DFT results

| compound | space group | system | method | theoretical minimum vertical band gap [eV] | experiment |
|---|---|---|---|---|---|
| orthorhombic O<sub>2</sub>Si | C222<sub>1</sub> | (110) surface, 12.9 Å thick film | HSE06@PBE | 4.165 | bulk O2Si (P42/mnm): optical gap 8.75 eV (single crystal, 290 K, optical absorption threshold) |